Q: What does DFT-r2SCAN give for Ho3GeSe2 (Immm, no. 71) (remark: 4f levels left out)?
A: The computed band gap E_g is 0.0 eV.

Task: estimate the DD-r2SCANH with spin-orbit coupling result for SiTeS (P21/c).
Answer: computed band gap E_g 2.8 eV

Task: estimate the r2SCANh result for ordered PbSe0.5S0.5 (R-3m, no. 166).
Answer: computed band gap E_g 1.0 eV
When PbSe0.5S0.5 (alloy, Fm-3m) is measured, the band gap is 0.33 eV (300 K).

Q: What does DFT-HSE06 give for Ca2WO5 (P21/c, no. 14)?
A: The computed band gap E_g is 4.4 eV.

Task: estimate the DFT-HSE06 result for Cr2SiO4 (Fddd, no. 70).
Answer: computed band gap E_g 4.1 eV

Task: estimate the DFT-r2SCAN result for Ho11Ni4Al9 (Cmmm, no. 65) (remark: 4f levels left out).
Answer: computed band gap E_g 0.0 eV

Q: What does an optimally tuned hybrid with spin-orbit coupling give for CaLu2O4 (Pnma, no. 62)?
A: The computed band gap E_g is 6.2 eV.

Task: estimate the DFT-r2SCAN result for Fe3S (I-4, no. 82).
Answer: computed band gap E_g 0.0 eV

Task: estimate the DFT-HSE06 result for Cs3PdF5 (P4/mbm, no. 127).
Answer: computed band gap E_g 4.7 eV

Task: estimate the DFT-HSE06 result for BaSnI4 (P2/c, no. 13).
Answer: computed band gap E_g 3.2 eV

Task: estimate the DFT-HSE06 result for Sr3Zr2O7 (Cmcm, no. 63).
Answer: computed band gap E_g 5.1 eV

Task: estimate the DFT-HSE06 result for Th3N4 (R-3m, no. 166).
Answer: computed band gap E_g 2.4 eV
In experiments on it, the band gap is 1.7 eV.

Task: estimate the r2SCANh result for LiNO3 (R-3c, no. 167).
Answer: computed band gap E_g 4.8 eV

Task: estimate the DFT-HSE06 result for Ag2TeSe2 (Cmc21).
Answer: computed band gap E_g 0.5 eV

Task: estimate the r2SCAN+U result for double perovskite LiLa2NbO6 (spin-restricted).
Answer: computed band gap E_g 4.0 eV

Task: estimate the r2SCAN+rVV10 result for HgZn2Se3 (Cc, no. 9).
Answer: computed band gap E_g 0.9 eV

Q: What does DFT-HSE06 give for tetradymite-type Sb2Te2Se (R-3m, no. 166) (remark: without spin-orbit coupling)?
A: The computed band gap E_g is 0.3 eV.
In experiments on it, the band gap is 0.34 eV (296 K, optical transmission).

Q: What does r2SCAN+rVV10 give for BaInAs (P4/nmm, no. 129)?
A: The computed band gap E_g is 0.0 eV.

Task: estimate the DFT-HSE06 result for Be5Te3Se2 (I-4m2).
Answer: computed band gap E_g 2.7 eV

Task: estimate the DFT-r2SCAN result for laurionite-type Sr(OH)I.
Answer: computed band gap E_g 4.5 eV

Q: What does r2SCANh give for Mg3MnTe4 (P-4m2)?
A: The computed band gap E_g is 3.4 eV.

Q: What does DFT-HSE06 give for La2N2S (C2/c, no. 15)?
A: The computed band gap E_g is 1.3 eV.

Task: estimate the DFT-r2SCAN result for Hf2C (P-3m1, no. 164).
Answer: computed band gap E_g 0.0 eV

Task: estimate the DFT-HSE06 result for CuBeGaSe3 (Cm, no. 8).
Answer: computed band gap E_g 1.9 eV